Cl3 N1 Sr3 (Pm-3m) / HSE03 / calculated smallest direct gap: 1.784 eV
Li2Ti2MnO7 (P21/m) / PBE+U / lattice constant a: 7.490 Å / lattice constant b: 3.775 Å / lattice constant c: 9.321 Å / β of the conventional cell: 96.40 °
hexagonal GaP, [1-100] axis strained uniaxially by +1.5% / GW (G0W0@PBE) / calculated smallest direct gap: 1.983 eV; vs expt.: GaP (P63mc): band gap 2.19 eV (nanostructure, film, 10 K, photoluminescence excitation)
Ba1 F3 Li1 (Pm-3m), sheared by +3% between the [110] and [001] axes / GW (G0W0@PBE) / calculated band gap: 9.79 eV; vs expt.: unstrained Ba1 F3 Li1 (Pm-3m): optical gap 10.08 eV (single crystal, VUV absorption edge)